DFT results

* Co3Cu in P-6m2: RPBE density of states within about 0.2 eV of the Fermi energy 1.024 states/eV per atom, ⟨vF⟩ 2.730 10⁵ m/s, spin polarisation of the electronic states near the Fermi level -67.90 %, largest single-site spin moment (m_max) 1.680 μB
* CsHg4As3 in P4/mmm: DFT (PBEsol) density of states within about 0.2 eV of the Fermi energy 0.367 states/eV per atom
* TmAgGe in P-62m, -4.5% biaxial strain in the (0001) plane: DFT-LDA density of states within about 0.2 eV of the Fermi energy 3.825 states/eV per atom, spin polarisation of the electronic states near the Fermi level -88.32 %, largest single-site spin moment (m_max) 1.358 μB, energy difference ΔE with respect to the unstrained lattice 37.04 meV per atom, avg. in-plane stress (+ = tension) -7.430 GPa; vs experiment: unstrained TmAgGe (hexagonal distorted kagome, P-62m): ordered moment = 6.3 μB (single crystal, for Tm, 2 K, single-crystal neutron diffraction refinement)
* InGa4P2Bi3 in R3m: DFT (PBEsol) density of states within about 0.2 eV of the Fermi energy 0.118 states/eV per atom
* MnNi2Zn in Pmmm, shear strain of +3% between the [010] and [100] directions: WC density of states within about 0.2 eV of the Fermi energy 0.449 states/eV per atom, ⟨vF⟩ 4.435 10⁵ m/s, spin polarisation of the electronic states near the Fermi level 4.63 %, largest single-site spin moment (m_max) 3.330 μB
* NiHf2 in Fm-3m: vdW-DF-C09 density of states within about 0.2 eV of the Fermi energy 1.539 states/eV per atom
* Ta2Nb4C3 in P-3m1, under uniaxial strain of -0.75% in the [1-100] direction: DFT (PBEsol) (remark: doubtful) density of states within about 0.2 eV of the Fermi energy 0.341 states/eV per atom
* Lu6ZnInC2 in P4/mmm, shear strain of +1.5% between the [001] and [110] directions: DFT (PBEsol) density of states within about 0.2 eV of the Fermi energy 0.693 states/eV per atom, energy difference ΔE with respect to the unstrained lattice 0.907 meV per atom, σ_shear 0.936 GPa
* Ti2W5 in Fmmm, +2% [100] uniaxial strain, lateral dimensions fixed: DFT (PBEsol) density of states within about 0.2 eV of the Fermi energy 0.860 states/eV per atom, energy difference ΔE with respect to the unstrained lattice 7.419 meV per atom, σ_uniaxial (tensile > 0) 7.751 GPa
* W2IrAg in Pmm2, under 12 GPa pressure: LAK density of states within about 0.2 eV of the Fermi energy 0.583 states/eV per atom, ⟨vF⟩ 4.257 10⁵ m/s
* CoAgInSb in Pmn2_1, keeping the CoAgAlSb lattice: PW91 density of states within about 0.2 eV of the Fermi energy 0.530 states/eV per atom
* sudovikovite (platinum diselenide): optB88-vdW (remark: doubtful) density of states within about 0.2 eV of the Fermi energy 0.149 states/eV per atom
* LiMg2Sn in Cm: DFT (PBE) density of states within about 0.2 eV of the Fermi energy 0.328 states/eV per atom, ⟨vF⟩ 9.005 10⁵ m/s
* ordered Sn0.5Ge2.5V2 in Imm2, keeping the SnSi4Ge5 lattice: vdW-DF-cx (remark: doubtful) density of states within about 0.2 eV of the Fermi energy 0.843 states/eV per atom, spin polarisation of the electronic states near the Fermi level 11.64 %, largest single-site spin moment (m_max) 1.280 μB
* CsCl-type CdY: PBEsol+SOC density of states within about 0.2 eV of the Fermi energy 1.128 states/eV per atom, ⟨vF⟩ 3.110 10⁵ m/s
* Pb2ZrTaO6 in P4/mmm: DFT (PBE) density of states within about 0.2 eV of the Fermi energy 0.331 states/eV per atom
* YVO3 in Imma: DFT (PBEsol) density of states within about 0.2 eV of the Fermi energy 0.533 states/eV per atom, spin polarisation of the electronic states near the Fermi level 98.47 %, largest single-site spin moment (m_max) 1.761 μB; vs experiment: YVO3 (low-temperature perovskite phase (below 75 K), Pnma): ordered moment = 1.72 μB (single crystal, for V, neutron diffraction magnetic refinement)
* HfTiSe2Te2, 2D sheet, uniaxial ε = +1.5% along the shortest lattice translation: DFT (PBEsol) (remark: doubtful) density of states within about 0.2 eV of the Fermi energy 0.279 states/eV per atom
* ScNbCS in R3m, -2.4% [0001] uniaxial strain, lateral dimensions fixed: r2SCAN meta-GGA density of states within about 0.2 eV of the Fermi energy 0.271 states/eV per atom, ⟨vF⟩ 3.488 10⁵ m/s, energy difference ΔE with respect to the unstrained lattice 8.166 meV per atom, σ_uniaxial (tensile > 0) -7.294 GPa
* Cd3BiNAs2 in P-6m2, under 4.5 GPa pressure: rSCAN density of states within about 0.2 eV of the Fermi energy 0.159 states/eV per atom
* YCo3B2 in P6/mmm: WC density of states within about 0.2 eV of the Fermi energy 0.576 states/eV per atom
* CoNi2Sn6 in I4/mmm, -2.4% isotropic strain within the (001) plane: TPSS density of states within about 0.2 eV of the Fermi energy 0.365 states/eV per atom
* niobium disulfide in P-3m1, +1% isotropic strain within the (0001) plane: GFN1-xTB (tight binding) density of states within about 0.2 eV of the Fermi energy 1.149 states/eV per atom, ⟨vF⟩ 1.968 10⁵ m/s, avg. in-plane stress (+ = tension) 1.222 GPa
* CsAgF3 perovskite in I4/mcm: PBE+D3(BJ) density of states within about 0.2 eV of the Fermi energy 0.223 states/eV per atom